We ran rev-vdW-DF2 on the point defect Ca_Sr in Sr2Pd3 [C2/c] (1 in every 12 substituted) (remark: doubtful: it includes the strain energy of another functional's geometry) and found that its substitution energy is -0.09 eV.
We ran vdW-DF2 on the neutral point defect Cu_Fe in Cu2FeSiSe4 [Fmm2] (32-atom simulation cell, with respect to the elemental phases) (remark: doubtful: it includes the strain energy of another functional's geometry) and found that its defect formation energy is -0.35 eV.
When the point defect Sb_Se in Pb2SeTe [R3m] (1 in every 7 substituted) is calculated with SCAN, the calculated widest gap near the Fermi level is 0.772 eV and the calculated gap between filled and empty levels is 0.000 eV. In the lab, undoped PbSe0.5Te0.5 (alloy, Fm-3m) shows a band gap of 0.3 eV (300 K, optical gap).
We ran PBEsol on the (11-20) facet of BaSrSeTe [R3m] (d_slab = 7.0 Å) and found that its surface energy is 0.67 J/m2.
We ran r2SCAN on Ba2CoZnN [P4/mmm] and found that its lattice constant a is 5.795 Å and its lattice constant c is 3.523 Å.
We ran LDA+SOC on PuZn2 [Fd-3m] and found that its density of states within about 0.4 eV of the Fermi level is 1.639 states/eV per atom, its largest spin moment on one atom is 4.537 μB and its largest orbital moment on one atom, in size is 2.113 μB.
We ran rVV10 on the point defect Co_Ge in α-germanium(II) selenide [Pnma] (1 in every 16 substituted) and found that its net spin moment of the cell is 3 μB and its largest spin moment on one atom is 2.167 μB.
We ran r2SCAN+D3(BJ) on a neutral H interstitial in Ca6ZrSe8 [Fm-3m] (30-atom cell, from the pure elements) (remark: doubtful: it includes the strain energy of another functional's geometry) and found that its defect formation energy is 1.84 eV.
We ran OFR2 on NbPtSi [Pnma] (remark: doubtful: it includes the strain energy of another functional's geometry) and found that its energy of formation is -0.81 eV/atom.
We ran PBEsol on Ag substituting for Ir (site 1 of 4) in ScTi2Ir9 [P4/mmm] (5.56% Ag) and found that its density of states within about 0.4 eV of the Fermi level is 0.799 states/eV per atom.
We ran vdW-DF on the neutral point defect As_P (site 2 of 7) in In5Al3P7As [R3m] (64-atom simulation cell, with respect to the elemental phases) (remark: doubtful: it includes the strain energy of another functional's geometry) and found that its defect formation energy is 0.40 eV.
When the (100) facet of Zr2AlSi2 [Immm] (d_slab = 3.9 Å) is calculated with HSE06 (remark: doubtful: it includes the strain energy of another functional's geometry), the surface energy is 1.83 J/m2.
We ran r2SCAN on the (11-20) surface of HCoOCl [P63mc] (4.9 Å film) and found that its ionization energy is 6.66 eV.
When YSc2N [R-3m] is calculated with HSE06, the density of states within about 0.2 eV of the Fermi level is 0.866 states/eV per atom and the mean Fermi velocity is 2.056 10⁵ m/s.
When the (10-10) facet of TaMo5 [P-3m1] (d_slab = 11.6 Å) is calculated with r2SCAN, the density of states within about 0.2 eV of the Fermi level is 0.666 states/eV per atom.
We ran r2SCAN on MgAlInSnO6 [R3] and found that its volume is 10.9 Å³/atom.
We ran r2SCAN on Hg3STe2 [Imm2] and found that its energy of formation is -0.19 eV/atom.
When the (10-10) facet of Fe2Rh3Cu [P-3m1] (d_slab = 10.8 Å) is calculated with r2SCAN, the density of states within about 0.2 eV of the Fermi level is 0.529 states/eV per atom, the spin polarisation near the Fermi level is -49.52 % and the largest spin moment on one atom is 3.492 μB.
When the neutral point defect V_Ag in AgZn5Ga4 [R-3m] (cell size N_atoms = 40) is calculated with r2SCAN, the density of states within about 0.4 eV of the Fermi level is 0.268 states/eV per atom.
We ran rMS-RPBEl on a nanosheet of TiSTe [P2/m] (1-layer slab) and found that its work function is 4.93 eV.
When CaTlSCl [R3m] is calculated with rev-vdW-DF2, the lattice constant a is 4.057 Å, the lattice constant c is 23.33 Å, the density is 4.674 g/cm³, the mean distance to the nearest neighbour is 2.842 Å and the mean spacing of the layers is 7.775 Å.
We ran r2SCAN on Y substituting for La (next to 2 Si and 4 Te) in La5SiTe4 [I4/m] (1 in 20) and found that its lattice constant a is 10.20 Å, its lattice constant c is 6.432 Å, its mean distance from the doped site to its 6 nearest neighbours is 3.145 Å and its change in volume per atom is -0.712 %.
When the (11-20) surface of Fe7Co [P-6m2] (6.1 Å film) is calculated with SevenNet-l3i5 (machine-learned potential), the surface energy is 2.27 J/m2.
When Ga3Al2PAs4 [Cm] is calculated with HSE06, the energy of formation is -0.54 eV/atom.